Computed values

At the rev-vdW-DF2 level, rhombohedral WS2 (under biaxial strain of +1% in the (10-10) plane) shows an atomic volume of 18 Å^3/atom. As measured, unstrained WS2 (R3m) has a volume of 17.74 Å³/atom (diffraction).

According to PBEsol, Ti3AlC2 MAX phase (under biaxial strain of -1% in the (0001) plane) has an atomic volume of 12 Å^3/atom.